α-GeTe (R3m), (11-20) surface, 10.6 Å film / DFT-r2SCAN / calculated lowest direct bandgap 0.828 eV
(1 1 0) Ba₂S₃ surface (I4₁md), 6.5 Å thick film / DFT-PBE / calculated lowest direct bandgap 1.708 eV
(1 1 1) cubic argentous oxide surface (Pn-3m), 5.4 Å thick film / HSEsol / calculated lowest direct bandgap 1.654 eV [observed: bulk Ag2O (Pn-3m): band gap 1.2 eV (approximate value)]
(1 0 0) R-niobia surface, 12.9 Å thick film / HSE06@PBE / calculated lowest direct bandgap 4.374 eV [observed: bulk Nb2O5 (orthorhombic T-phase, Pbam): band gap 3.42 eV (powder, UV-vis spectroscopy)]